[PBE0] Al2GaPSb2 in I-4m2, tetragonal: calculated band gap = 1.78 eV
[GGA-PBEsol] TaNiSi (110) in F-43m, cubic, t_film = 9.9 Å: calculated band gap = 0.00 eV
[GGA-PBEsol] Co3Fe in Pm-3m, cubic: density of states within about 0.2 eV of the Fermi level = 1.116 states/eV per atom, spin polarisation near the Fermi level = -53.69 %, largest spin moment on one atom = 2.484 μB
[CHGNet 0.3.0 (machine-learned potential)] NaTaO3 (11-20) in R3c, rhombohedral, t_film = 5.5 Å: surface energy = 0.67 J/m2
[r²SCAN] L11 NiCu in R-3m, (11-20) surface, 3.7 Å film: net magnetic moment = 0.38 μB/atom
[WC] Lu2AgTl in Fm-3m: density of states within about 0.4 eV of the Fermi level = 0.698 states/eV per atom
[optB88-vdW] InBP2 (11-20) in R3m, rhombohedral, t_film = 7.3 Å: calculated band gap = 0.69 eV
[GGA-PBEsol] FeB in I41/amd, tetragonal: density of states within about 0.2 eV of the Fermi level = 0.697 states/eV per atom, spin polarisation near the Fermi level = -69.58 %, largest spin moment on one atom = 1.369 μB; vs experiment: FeB (Pnma): ordered moment = 1.1 μB (for Fe, 4 K, magnetisation)